First-principles data

Formula  Space group  Case  Method  Remark  Electron affinity [eV]  experimental value
tetragonal HgCu₂I₄(101) surface  -  5.4 Å film  r2SCAN  -  3.92  -
YBiI6  R3  sheet, 2 layers  PBE+D3(BJ)  -  3.47  -
alpha-quartz SiO₂(0001) surface  -  9.1 Å film  PBEsol  -  4.67  SiO2 (phase not stated): electron affinity 0.9 eV
ordered AlP₀.₅As₀.₅(11-20) surface  #160  7.9 Å film  rSCAN  -  4.36  -
ordered In₀.₄Ga₀.₆P(100) surface  #44  4.0 Å film  PBE+D3(BJ)  -  3.71  -
W₂MoS₆  #8  nanosheet, 2 layers  SCAN  doubtful  4.28  -
Sc₂S₂Se(100) surface  #119  7.5 Å film  LDA  -  5.43  -
ordered Sn₀.₅Si₀.₅O₂(100) surface  #113  6.8 Å film  PBEsol+D3(BJ)  -  5.48  -
ZrBaS₃(11-20) surface  #156  6.7 Å film  HSE06@PBE  -  3.13  -
ordered Mg₀.₇₅Zn₀.₂₅O(11-20) surface  #166  7.6 Å film  PBE  -  3.35  -
monoclinic HfO₂(001) surface  -  10.6 Å film  PBE  -  2.86  HfO2 (phase not stated): electron affinity 2.5 eV
zinc-blende GaP  F-43m  (110) surface, 5.8 Å film  PBEsol  -  5.10  electron affinity 3.45 eV (single crystal, (110) face, cleaved surface, approximate preliminary value, photoemission)
Cs₂GeCl₆(111) surface  #225  5.9 Å film  HSE06  -  3.67  -
ordered Ge₀.₅Si₀.₅O₂(010) surface  #65  12.4 Å film  HSE06  -  5.23  -
Al2O3  R-3  (11-20) surface, 4.8 Å film  PBEsol  -  3.52  Al2O3 (phase not stated): electron affinity 1.35 eV
Ge₂Sb₂Te₅(010) surface  #8  12.2 Å film  PBE  -  4.04  -
β-InSe  P63/mmc  sheet, 3 layers  optB86b-vdW  -  4.86  InSe (layered, R3m): electron affinity 4.45 eV (few layers)
HfBaS₃(11-20) surface  #156  8.9 Å film  PBE  -  2.45  -
Ta2O5  Cmmm  (010) surface, 6.5 Å film  r2SCAN  -  3.49  Ta2O5 (phase not stated): electron affinity 3.3 eV
ordered Mg₀.₅Hg₀.₅Se(11-20) surface  #156  8.5 Å film  WC  -  4.35  -
Ge₂Sb₂Se₅  #164  nanosheet, 1 layer  r2SCAN  -  4.54  -
VHfO₄(100) surface  #65  13.1 Å film  PBE  -  6.16  -
ordered In₀.₅Ga₀.₅As₀.₅Sb₀.₅(11-20) surface  #160  6.4 Å film  RPBE  -  4.44  -
orthorhombic VCrO₄(110) surface  -  13.9 Å film  PBE  -  4.72  -